First-principles data

Au1 O2 Rb5 Te1 (P4/mmm)
functional: mBEEF
calculated smallest direct gap: 1.435 eV

indium gallium aluminum nitride In₂GaAlN₄ (P3m1)
functional: DFT-r2SCAN
calculated smallest direct gap: 0.832 eV

barium potassium gold fluoride BaKAuF₆ (C2)
functional: HSE03
calculated smallest direct gap: 3.406 eV

B2 Ba2 O6 Sr1 (R3̄m)
functional: DFT-HSE06
calculated smallest direct gap: 5.214 eV

Y3CuSnSe7 (P63), on the lattice of La3CuSnSe7
functional: DFT-HSE06
calculated smallest direct gap: 2.281 eV

wurtzite boron phosphide, (0001) in-plane biaxial strain of -3%, no out-of-plane cell relaxation
functional: DFT-PBEsol
calculated smallest direct gap: 2.631 eV
measured: BP (F-43m): smallest direct gap 4.25 eV (film, photo- and electroreflectance)

barium metatantalate (BaTa₂O₆) (P3̄1m)
functional: WC
calculated smallest direct gap: 4.450 eV
measured: BaTa2O6 (tetragonal, P4/mbm): band gap 3.8 eV

lithium lanthanum lutetium telluride Li₂LaLuTe₄ (P2/m)
functional: DFT-HSE06
calculated smallest direct gap: 1.704 eV

strontium metavanadate (SrV₂O₆) (C2/m), (010) in-plane biaxial strain of +1.6%
functional: DFT-r2SCAN
calculated smallest direct gap: 3.068 eV

CaGeO3 (R-3)
functional: DFT (LDA)
calculated smallest direct gap: 4.348 eV

Ga5PAs2Sb2 (R3m)
functional: HISS
calculated smallest direct gap: 0.513 eV

Cu2CdSnTe4 (I-42m)
functional: LAK
calculated smallest direct gap: 0.346 eV

Li1 Se1 Te1 Y1 (R3m)
functional: DFT-PBEsol
calculated smallest direct gap: 2.052 eV

magnesium boron nitride (Mg₃BN₃) (P4/mmm), (001) in-plane biaxial strain of +1.6%, no out-of-plane cell relaxation
functional: MS0
calculated smallest direct gap: 0.809 eV

wurtzite-derived Mg₂PN₃, uniaxial strain ε = +0.5% along [001]
functional: DFT (LDA)
calculated smallest direct gap: 4.532 eV

Ge3 Si6 Sn1 (Imm2), (100) in-plane biaxial strain of +3%, no out-of-plane cell relaxation
functional: DFT-HSE06
calculated smallest direct gap: 0.560 eV
energy relative to the unstrained cell: 24.41 meV/atom
mean in-plane stress, positive in tension: 5.520 GPa

calcium zinc selenide CaZn₂Se₃ (P3m1)
functional: sX-LDA
calculated smallest direct gap: 2.156 eV

strontium tin sulfide SrSnS₃ (C2/m)
functional: rMGGAC
calculated smallest direct gap: 1.228 eV

cadmium mercury zinc sulfide CdHg₂Zn₂S₅ (R3m)
functional: DFT-HSE06
calculated smallest direct gap: 1.276 eV

Br1 Cs2 I1 Na2 O1 (I4mm)
functional: DSH
calculated smallest direct gap: 4.642 eV

silver tin chloride AgSnCl₃ (P1)
functional: DFT-HSE06
calculated smallest direct gap: 4.211 eV

Br1 Cs1 F2 (Pnnm)
functional: WC
calculated smallest direct gap: 3.523 eV

Ge2 S1 Sn1 Te2 (P3m1), at p = 2 GPa
functional: DFT-HSE06
calculated smallest direct gap: 0.705 eV

MoN2 (P-6m2), -2% biaxial strain in the (0001) plane
functional: DFT-HSE06
calculated smallest direct gap: 1.836 eV